Simulation summary

[HSE] tetragonal TiPd3 (I4/mmm), substitutional gold impurity at the palladium site (Au_Pd) (site 2 of 2), site fraction 1/24: average DOS within approximately ±0.4 eV of the Fermi level = 0.326 states/eV per atom
[GGA-PBEsol] Hf2Ga2Al (P4/mbm), neutral Ga vacancy, 40-atom cell, from the pure elements: defect formation enthalpy ΔH_f = 2.09 eV
[LDA] tetragonal ScPd2In7 (I4/mmm) (remark: doubtful: it includes the strain energy of another functional's geometry): ΔH_f = -0.40 eV per atom
[HSE] trigonal CoPdSb2 (10-10) (P-3m1), 17.1-Å-thick slab (remark: doubtful: it includes the strain energy of another functional's geometry): γ_surf = 0.94 J m-2
[PBEsol+U+D3] orthorhombic copper germanate (remark: not the ground state): largest on-site spin moment = 0.696 Bohr magnetons
[HSE] HfNb3WC5 (R3m), neutral Hf-on-Nb antisite (site 1 of 3), 40-atom cell, from the pure elements (remark: doubtful: it includes the strain energy of another functional's geometry): defect formation enthalpy ΔH_f = -1.15 eV
[r2SCAN+SOC] pyrite-type ruthenium(IV) oxide, substitutional selenium impurity at the ruthenium site (Se_Ru), site fraction 1/8: average DOS within approximately ±0.4 eV of the Fermi level = 0.519 states/eV per atom
[HISS] CaO4Cl2 (Ccce): calculated smallest valence-to-conduction band gap at the same k-point = 5.613 eV
[HSE] tetragonal MnRh5In4 (101) (P4/mmm), 12.4-Å-thick slab (remark: doubtful: it includes the strain energy of another functional's geometry): γ_surf = 2.03 J m-2
[LDA] hexagonal ScNi2Sb (10-10) (P63/mmc), 3.6-Å-thick slab (remark: doubtful: the average over energy may be far from the value at the Fermi level itself, and can even change the other way): average DOS within approximately ±0.2 eV of the Fermi level = 0.658 states/eV per atom
[HSE] Hf3PtCu2Zn3 (P31m), neutral C interstitial, 27-atom cell, from the pure elements (remark: doubtful: it includes the strain energy of another functional's geometry): defect formation enthalpy ΔH_f = 0.22 eV
[r²SCAN] rhombohedral Ba3W2O9 (R-3m), substitutional scandium impurity at the barium site (Sc_Ba) (site 2 of 2), site fraction 1/6: calculated largest eigenvalue gap in the neighborhood of the Fermi level = 2.528 eV, calculated energy gap between occupied and unoccupied states = 0.000 eV
[r²SCAN] monoclinic CuWO4 (copper tungstate) (P21/c), (001) slab, 10.5-Å-thick slab (remark: not the ground state; doubtful: two programs disagree under PBEsol): calculated bandgap = 1.10 eV [measured: CuWO4 (P-1): optical gap 2.3 eV (from a fit that assumes an indirect gap, at room temperature, by optical absorption, on a single crystal)]
[HSE] rhombohedral Cd5SSeTe3 (11-20) (R3m), 6.7-Å-thick slab: electron affinity = 3.66 eV
[HISS] tetragonal HfTaGe (I4/mmm): average DOS within approximately ±0.2 eV of the Fermi level = 0.313 states/eV per atom
[DD-r2SCANH] rhombohedral Na2LiTlCl6 (R3), neutral sodium on the thallium site (Na_Tl), calculated in a cell of 40 atoms: calculated energy gap between occupied and unoccupied states = 3.901 eV, net spin magnetisation per cell = 2 Bohr magnetons, largest on-site spin moment = 0.479 Bohr magnetons